DFT results

Crystal	Symmetry	Case	Functional	Result	lab value
ZnSiN₂	P6̄m2, #187	-	rev-vdW-DF2	lattice constant a 3.178 Å; unit cell dimension c 5.518 Å; mass per unit volume 4.180 g/cm³; average nearest-neighbor distance 1.835 Å; minimum first-shell coordination distance d_min of Si 1.835 Å; d_max from Si to its first coordination shell 1.835 Å	-
magnesium hafnium tin oxide Mg₂HfSnO₆	R3, #146	-	DFT (PBE)	G_VRH 88.48 GPa; VRH Young's modulus 223.5 GPa; elastic stiffness coefficient c11 284.0 GPa; elastic stiffness coefficient c12 110.8 GPa; elastic stiffness coefficient c13 93.17 GPa	-
InBPSb	P3m1, #156	-	DFT (PBE)	G_VRH 45.14 GPa; VRH Young's modulus 111.3 GPa; elastic stiffness coefficient c11 134.0 GPa; elastic stiffness coefficient c12 37.34 GPa; elastic stiffness coefficient c13 24.71 GPa	-
lanthanum manganese silicide LaMnSi	P4/nmm, #129	ferromagnetic (100) sheets with alternating magnetization	DFT (PBEsol)	mass per unit volume 6.083 g/cm³; average nearest-neighbor distance 2.646 Å	-
aluminum indium gallium selenide Al₂InGaSe₆	P3̄m1, #164	-	DFT (PBE)	volume 25.1 Å3/atom	-
C15 Fe₂Zr	-	ε_[110] = -2.25%, uniaxial	r2SCAN+rVV10	DOS within ~0.2 eV of E_F 0.535 states/eV per atom; spin polarisation near the Fermi level -0.64 %; maximum local spin moment 2.249 μ_B	unstrained Fe2Zr (MgCu2 type, Fd-3m): ordered moment = 1.56 μB (for Fe)
Co-Pd compound Co₂Pd	P3̄m1, #164	+1.5% (0001) biaxial strain, out-of-plane dimension fixed	DFT (PBE)	calculated E_g 0.00 eV	-
Zn₂CdS₂Se	P3m1, #156	-2.4% (0001) biaxial strain	Stillinger-Weber (force field)	strain energy per atom 11.39 meV atom⁻¹; mean in-plane normal stress in the tension-positive convention -3.422 GPa	-
4H diamond (C)	-	-	GFN1-xTB (tight binding)	volume 5.6 Å3/atom	C (Fd-3m): volume = 5.67 Å³/atom (diffraction)
MoWO5	Amm2	-	DFT (PBEsol)	mass per unit volume 6.512 g/cm³; average nearest-neighbor distance 1.898 Å; lattice constant a 3.784 Å; unit cell dimension b 3.740 Å; unit cell dimension c 12.97 Å; average distance from the Mo site to its 6 nearest neighbors 1.967 Å	-
hexagonal ReB₂	-	under an applied pressure of 6 GPa	DFT (r2SCAN)	lattice constant a 2.889 Å; unit cell dimension c 7.442 Å; mass per unit volume 12.83 g/cm³; average nearest-neighbor distance 1.948 Å; minimum first-shell coordination distance d_min of B 1.814 Å; d_max from B to its first coordination shell 1.814 Å	ReB2 (P63/mmc) at ambient pressure: density = 12.669 g/cm³ (X-ray); ReB2 (hexagonal, P63/mmc) at ambient pressure: a = 2.9, c = 7.478 Å (powder)
CaH₂O₂	-	isolated sheet, ε_biax = +3% in plane	DFT (PBE)	calculated E_g 3.66 eV	-